| formula | space group | system | method | result | lab value |
|---|---|---|---|---|---|
| ordered SnBeS0.5Se1.5 | P3m1 | - | HSE06 | computed lowest direct bandgap 0.750 eV | - |
| Sr2SbSnP | P21/m | on the lattice of Sr2SbSnAs | PBEsol | computed lowest direct bandgap 0.677 eV | - |
| InGaN2 | Pmc21 | - | HSE06 | computed lowest direct bandgap 1.613 eV | In0.5Ga0.5N (alloy, wurtzite, P63mc): band gap = 1.75 eV (film, 295 K, optical absorption) |
| ordered NaLi2P0.5Sb0.5 | Pmm2 | - | HISS+SOC | computed lowest direct bandgap 1.306 eV; harmonic mean of the directional hole effective masses 0.412 mₑ; shear modulus (VRH average) 17.17 GPa; E_VRH 41.85 GPa; Poisson's ratio (Hill) 0.219; longitudinal sound speed in the polycrystalline material 4.573 km/s | - |
| RhAsSe | P213 | - | HSE06 | computed lowest direct bandgap 1.968 eV | - |
| Cd3ZnSe3Te | Pm | -2.4% biaxial strain in the (010) plane, other dimensions held | LDA | computed lowest direct bandgap 0.542 eV | - |
| Sr6ZrO8 | Fm-3m | [111] axis strained uniaxially by +4.5% | vdW-DF3-opt2 | computed lowest direct bandgap 3.547 eV | - |
| Sc2InAl2N5 | C2/m | -1% biaxial strain in the (001) plane | LDA | computed lowest direct bandgap 1.953 eV | - |
| CaOF | C2/m | - | DD-r2SCANH | computed lowest direct bandgap 8.615 eV | - |
| LaSc2Br3At6 | Cm | - | BEEF-vdW | computed lowest direct bandgap 1.016 eV | - |
| Fr4AgBr3 | Cmmm | - | HSE06 | computed lowest direct bandgap 2.620 eV | - |
| NaGaAs | C2/m | under biaxial strain of -3% in the (001) plane, other dimensions fixed | LDA | computed lowest direct bandgap 0.468 eV | - |